Computed values

When ZrTi2VO8 (Cm) is calculated with r²SCAN+rVV10, the highest spin moment of any atom is 0.982 μ_B.
When a two-dimensional crystal of FeOCl is calculated with r²SCAN, the highest spin moment of any atom is 4.101 μ_B.
When CaB₂VO₆ (P1̄) is calculated with PBE+U, the highest spin moment of any atom is 1.020 μ_B.
When Ca₂RuCrO₆ (P4/mmm) is calculated with r²SCAN, the highest spin moment of any atom is 2.590 μ_B.
We ran PBE+U on In₂FeNiO₆ (C2/c) and found that its highest spin moment of any atom is 4.190 μ_B.
When VWSe₅ (Pmn2₁) (at 2.5 GPa) is calculated with RPBE, the highest spin moment of any atom is 0.829 μ_B.
We ran HSE06 on Mn₃S₂Te (P3m1) (remark: not the ground state) and found that its highest spin moment of any atom is 4.415 μ_B.
We ran PBE+U on Eu₂Y₆Ir₅C₁₂ (C2/m) and found that its highest spin moment of any atom is 6.710 μ_B.
When Cs2NiAuF6 (Fm-3m) is calculated with GGA-PBE, the highest spin moment of any atom is 1.051 μ_B.
When MnO₂ (P4₂nm) is calculated with GGA-PBE, the highest spin moment of any atom is 2.241 μ_B. As measured, MnO2 (P42/mnm) has an ordered moment of 2.34 μB (for Mn).
When MnVAs₂Br₂ (Pm) (at 0.5 GPa) is calculated with GGA-PBE, the highest spin moment of any atom is 2.872 μ_B.
We ran PBE+U on GdNi₄Cd₂ (I4/mcm) and found that its highest spin moment of any atom is 6.920 μ_B.
When Nd2O2Se (P-3m1) is calculated with GGA-PBEsol, the highest spin moment of any atom is 2.831 μ_B.
When spinel Co₃O₄ is calculated with GGA-PBEsol (remark: not the ground state), the highest spin moment of any atom is 2.278 μ_B. Measurements on it find an ordered moment of 3.4 μB (spinel, for Co, neutron diffraction).
We ran GGA-PBE on LuCrSn (Pnma) and found that its highest spin moment of any atom is 3.340 μ_B.
We ran GGA-PBE on VSeTe (P-3m1) and found that its highest spin moment of any atom is 1.141 μ_B.
We ran PBE+U on CdCoF₄ (Cmmm) and found that its highest spin moment of any atom is 2.717 μ_B.
When CdCu₃SnSiO₈ (R3m) (-3% biaxial strain in the (0001) plane) is calculated with GGA-PBEsol, the highest spin moment of any atom is 0.595 μ_B, the energy relative to the unstrained structure is 11.63 meV atom⁻¹ and the avg. in-plane stress (+ = tension) is -5.673 GPa.
When Ba3Mn2O5 (Immm) is calculated with r²SCAN, the highest spin moment of any atom is 3.800 μ_B.
We ran PBE+U on ScBi₂FeO₆ (R3) and found that its highest spin moment of any atom is 4.124 μ_B.
We ran PW91 on KNaNiF₄ (I4mm) (-1% uniaxial strain along [110]) and found that its highest spin moment of any atom is 1.688 μ_B.
We ran AM05 on grattarolaite (Fe3PO7) (R3m) (remark: not the ground state) and found that its highest spin moment of any atom is 4.030 μ_B. Measurements on Fe3PO7 (R3m) find an ordered moment of 4.14 μB (for Fe, at 4.5 K, by neutron diffraction, on a powder).
We ran GGA-PBEsol on VS₂ (Pa3̄) and found that its highest spin moment of any atom is 1.413 μ_B.
We ran r²SCAN on K₃MnF₇ (P4/mbm) and found that its highest spin moment of any atom is 2.810 μ_B.